| crystal | space group | case | theory | remark | result | experiment |
|---|---|---|---|---|---|---|
| rock-salt CsF | Fm-3m | - | PBE+SOC | - | Poisson's ratio (Voigt–Reuss–Hill average) 0.292; longitudinal acoustic velocity (polycrystalline average) 3.007 km/s; shear sound speed (polycrystalline) 1.629 km/s; elastic Debye temperature θD 177.7 K | Poisson's ratio 0.323 (NaCl structure, polycrystal, 298 K, Voigt-Reuss-Hill average of single-crystal constants, from single-crystal elastic constants), Debye temperature 245 K (from measurements near half the Debye temperature) |
| rhombohedral N₂OI | R3̄m | - | LDA | - | computed energy gap 0.00 eV | - |
| TiSi | Cmmm | -2.4% biaxial strain in the (100) plane | GGA-PBE | - | DOS near EF (about ±0.2 eV) 0.551 states/eV per atom; mean in-plane stress σ∥ (positive = tensile) -4.396 GPa | - |
| TaTeSe | - | nanosheet, uniaxial strain of +2.4% in the sheet plane, transverse to the shortest primitive vector | GGA-PBEsol | - | DOS near EF (about ±0.2 eV) 0.871 states/eV per atom; E_strained − E_unstrained 4.990 meV/atom; uniaxial stress (tension positive) 2.079 N/m | - |
| tetragonal Ag₂FBr | P4/nmm | - | GGA-PBE | - | formation energy -0.67 eV per atom | - |
| In5GaTe4Se2 | - | sheet, +3% biaxial strain in its plane | GGA-PBEsol | - | average nearest-neighbor distance 2.699 Å; thickness t measured between outermost atomic centres 5.555 Å; distance from selenium to the closest atom in its first coordination shell 2.497 Å; longest Se bond length in the first coordination shell 2.705 Å | - |
| monoclinic IrPt₃GeSi₃ | Pm | - | revPBE | - | DOS near EF (about ±0.2 eV) 0.258 states/eV per atom | - |
| cubic BaSrTi₂O₆ | Fm3̄m | uniaxial strain ∥ [001]: -0.8% | rigid-ion Morse (force field) | - | E_strained − E_unstrained 0.383 meV/atom; uniaxial stress σ (positive in tension) -1.238 GPa | - |
| tetragonal Sr₂ZrMnO₆ | P4/mmm | - | r²SCAN | not the ground state | net magnetization 0.30 μ_B/atom | - |
| BaY2Zr | P-6m2 | - | TPSS | doubtful: it includes the strain energy of another functional's geometry | formation energy 0.24 eV per atom | - |
| Mg₂H₂O₃ | - | nanosheet, biaxial strain ε∥ = +3% | HSE06@PBE | - | computed energy gap 4.27 eV | - |
| cubic BaSrZrSnO₆ | F4̄3m | ε_biax = +1.6% in the (001) plane | MACE-MPA-0 (machine-learned potential) | - | E_strained − E_unstrained 6.820 meV/atom; mean in-plane stress σ∥ (positive = tensile) 4.506 GPa | - |
| Sn2LaTaO6 | C2/m | - | GGA-PBEsol | - | mass density 7.077 g/cm3; average nearest-neighbor distance 2.080 Å; lattice parameter a 9.854 Å; lattice parameter b 5.692 Å; lattice parameter c 6.527 Å; conventional unit cell angle β 123.1 deg | - |
| monoclinic HfWO₅ | Pm | [010], [001] shear strain component = +3.6% | r²SCAN | - | average nearest-neighbor distance 1.888 Å; distance from oxygen to the closest atom in its first coordination shell 1.758 Å; longest O bond length in the first coordination shell 2.112 Å | - |
| rhombohedral TaSi₄C₃Ge₂ | R3m | - | GFN1-xTB (tight binding) | - | average volume per atom 14.2 Å³/atom | - |
| BiSbSe₂Te | - | nanosheet, biaxial strain ε∥ = +3% | GGA-PBE | - | computed Eg^dir 1.046 eV | - |
| tetragonal Rb₂MgZnF₆ | P4/mmm | ε_biax = +1.5% in the (001) plane | PET-OMAD-S (machine-learned potential) | - | E_strained − E_unstrained 2.446 meV/atom; mean in-plane stress σ∥ (positive = tensile) 1.862 GPa | - |
| Zn2SiGeSb4 | Pc | - | r²SCAN | - | directionally averaged hole effective mass (harmonic mean) 0.096 m_e | - |
| CaSi2 | Fm-3m | - | vdW-DF | - | DOS near EF (about ±0.2 eV) 0.490 states/eV per atom; energy per atom referenced to the R3̄m structure 810.8 meV/atom | - |
| trigonal TiVMoN₃ | P3m1 | - | PET-OMat-S (machine-learned potential) | - | formation energy -1.00 eV per atom | - |
| orthorhombic W₂MoSi₆ | C222 | - | GGA-PBE | - | longest Si bond length in the first coordination shell 2.698 Å | - |
| BAlAsSb | P3m1 | - | PET-MAD-S 1.6 (machine-learned potential) | - | Voigt–Reuss–Hill shear modulus 35.37 GPa; Young's modulus E in the Hill approximation 90.35 GPa; C11 90.67 GPa; C12 36.77 GPa; C13 51.06 GPa; C33 193.4 GPa | - |
| cubic Na3SbSe4 | I-43m | -2.4% biaxial strain in the (001) plane | HSE | - | computed Eg^dir 1.748 eV | - |
| CoCO3 | R-3c | -1.5% uniaxial strain along [0001] | GGA-PBE | - | average volume per atom 9.5 Å³/atom | unstrained CoCO3 (R-3c): volume 9.39 Å³/atom (diffraction) |
| cubic LiAg₂Al | Fm3̄m | - | rSCAN | - | formation energy -0.23 eV per atom | - |
| tetragonal CsLuSn₂O₆ | I4̄2m | - | GGA-PBE | - | electron effective mass m* 0.15 m_e | - |
| anti-bixbyite Be₃P₂ | - | - | r²SCAN | - | formation energy -0.31 eV per atom | - |
| orthorhombic WCr₂B₃ | Amm2 | ε_biax = +1% in the (001) plane | GGA-PBEsol | - | DOS near EF (about ±0.4 eV) 0.656 states/eV per atom; E_strained − E_unstrained 3.368 meV/atom; mean in-plane stress σ∥ (positive = tensile) 6.064 GPa | - |
| SiC | P63/mmc | - | GFN1-xTB (tight binding) | - | energy per atom referenced to the P63mc structure 853.9 meV/atom | - |
| monoclinic Ga₂Al₂GeO₈ | Cm | - | GGA-PBEsol | - | computed Eg^dir 3.004 eV | - |
| orthorhombic Pb₃Si₅ | Pmm2 | - | PET-OMat-S (machine-learned potential) | - | Voigt–Reuss–Hill shear modulus 10.86 GPa; Young's modulus E in the Hill approximation 30.35 GPa; Poisson's ratio (Voigt–Reuss–Hill average) 0.397; longitudinal acoustic velocity (polycrystalline average) 3.329 km/s; shear sound speed (polycrystalline) 1.375 km/s; elastic Debye temperature θD 153.4 K | - |
| orthorhombic Ni₂GeSi | Pmc2₁ | ε_biax = +3% in the (001) plane | PET-MAD-S 1.6 (machine-learned potential) | - | E_strained − E_unstrained 10.62 meV/atom; mean in-plane stress σ∥ (positive = tensile) 4.257 GPa | - |